{"compound": "NaBiSeTe", "space_group": "R3m", "method": "PBEsol", "remark": "without LO-TO splitting", "highest zone-center phonon frequency [cm⁻¹]": 154}
{"compound": "zinc oxide", "system": "+1.5% uniaxial strain along [11-20], other dimensions held", "method": "PBE+D3", "remark": "without LO-TO splitting", "highest zone-center phonon frequency [cm⁻¹]": 511, "experiment": "ZnO (P63mc): highest zone-centre phonon 552 cm⁻¹ (the silent B1 mode, at 10 K, by inelastic neutron scattering, on a single crystal)"}
{"compound": "rock-salt zirconium nitride", "space_group": "Fm-3m", "method": "r²SCAN", "remark": "without LO-TO splitting", "highest zone-center phonon frequency [cm⁻¹]": 488}
{"compound": "thortveitite-type scandium disilicate", "method": "PET-OMAD-S (machine-learned potential)", "remark": "without LO-TO splitting", "highest zone-center phonon frequency [cm⁻¹]": 1128}
{"compound": "niobium digermanide", "space_group": "I4/mmm", "method": "r²SCAN", "remark": "without LO-TO splitting", "highest zone-center phonon frequency [cm⁻¹]": 214}
{"compound": "Ge2Si", "space_group": "C2/m", "system": "+1% biaxial strain in the (001) plane, other dimensions held", "method": "PET-MAD-S 1.6 (machine-learned potential)", "remark": "without LO-TO splitting", "highest zone-center phonon frequency [cm⁻¹]": 444}
{"compound": "CsCl-type LaHg", "space_group": "Pm-3m", "system": "-1.5% biaxial strain in the (001) plane", "method": "PBEsol", "remark": "without LO-TO splitting", "highest zone-center phonon frequency [cm⁻¹]": 81}
{"compound": "Mn2IrPd", "space_group": "P4/mmm", "method": "PET-OMat-S (machine-learned potential)", "remark": "not the ground state; without LO-TO splitting", "highest zone-center phonon frequency [cm⁻¹]": 254}
{"compound": "BaCaTiSnO6", "space_group": "I-4", "method": "MACE-MPA-0+D3(BJ) (machine-learned potential)", "remark": "without LO-TO splitting", "highest zone-center phonon frequency [cm⁻¹]": 752}
{"compound": "CdSnSbCl", "space_group": "Amm2", "method": "PET-OMAD-S (machine-learned potential)", "remark": "without LO-TO splitting", "highest zone-center phonon frequency [cm⁻¹]": 147}
{"compound": "germanium-IV", "system": "at 4 GPa", "method": "SevenNet-0 (machine-learned potential)", "remark": "without LO-TO splitting", "highest zone-center phonon frequency [cm⁻¹]": 213, "experiment": "Ge (diamond cubic, Fd-3m) at ambient pressure: highest zone-centre phonon 300.5 cm⁻¹ (300 K, micro-Raman spectroscopy)"}
{"compound": "Li3Au", "space_group": "Fm-3m", "method": "PBEsol", "remark": "without LO-TO splitting", "highest zone-center phonon frequency [cm⁻¹]": 378}
{"compound": "boron nitride", "system": "2D slab", "method": "PBE", "remark": "without LO-TO splitting", "highest zone-center phonon frequency [cm⁻¹]": 1339}
{"compound": "thallium iodide", "system": "2D slab", "method": "PBEsol", "remark": "without LO-TO splitting", "highest zone-center phonon frequency [cm⁻¹]": 89}
{"compound": "ordered Mg0.5Cd0.5Se", "space_group": "R3m", "system": "on the lattice of MgZnSe2", "method": "MACE-MPA-0 (machine-learned potential)", "remark": "without LO-TO splitting", "highest zone-center phonon frequency [cm⁻¹]": 310}
{"compound": "Li2MgGeO4", "space_group": "C2/m", "method": "SevenNet-l3i5 (machine-learned potential)", "remark": "without LO-TO splitting", "highest zone-center phonon frequency [cm⁻¹]": 596}
{"compound": "ordered Sn0.5Ge0.5", "space_group": "C2/m", "system": "+0.75% biaxial strain in the (001) plane", "method": "GFN1-xTB (tight binding)", "remark": "without LO-TO splitting", "highest zone-center phonon frequency [cm⁻¹]": 214}
{"compound": "K2HgTiTe4", "space_group": "I-42m", "method": "MACE-MPA-0+D3(BJ) (machine-learned potential)", "remark": "without LO-TO splitting", "highest zone-center phonon frequency [cm⁻¹]": 248}
{"compound": "lithium niobite (LiNbO2)", "system": "+0.5% biaxial strain in the (11-20) plane", "method": "PBEsol", "remark": "without LO-TO splitting", "highest zone-center phonon frequency [cm⁻¹]": 700}
{"compound": "ordered Si0.5Ge0.5", "space_group": "P63/mmc", "system": "+2.4% uniaxial strain along [11-20]", "method": "LDA", "remark": "without LO-TO splitting", "highest zone-center phonon frequency [cm⁻¹]": 473, "experiment": "Si0.5Ge0.5 (diamond-type random alloy, Fd-3m): highest zone-centre phonon 490 cm⁻¹ (film, 300 K, Raman scattering)"}
{"compound": "GeSi5", "space_group": "P3m1", "method": "GFN1-xTB (tight binding)", "remark": "without LO-TO splitting", "highest zone-center phonon frequency [cm⁻¹]": 442}
{"compound": "tungsten ditelluride", "system": "2D slab", "method": "PBEsol", "remark": "without LO-TO splitting", "highest zone-center phonon frequency [cm⁻¹]": 247}
{"compound": "NiFe", "space_group": "Pm-3m", "method": "PBEsol", "remark": "without LO-TO splitting", "highest zone-center phonon frequency [cm⁻¹]": 216}
{"compound": "ordered Mg0.75Zn0.25O", "space_group": "P4/mmm", "system": "at 10 GPa", "method": "MACE-MPA-0+D3(BJ) (machine-learned potential)", "remark": "without LO-TO splitting", "highest zone-center phonon frequency [cm⁻¹]": 607}